barium magnesium germanide (BaMgGe) (space group Pnma, No. 62)
functional: SevenNet-0 (machine-learned potential)
B0: 26 GPa

zinc phosphide (ZnP2) (space group P6_3/mmc, No. 194)
functional: LDA
B0: 95 GPa
experimental value: ZnP2 (P43212): bulk modulus 63.6 GPa (by ultrasound, on a single crystal)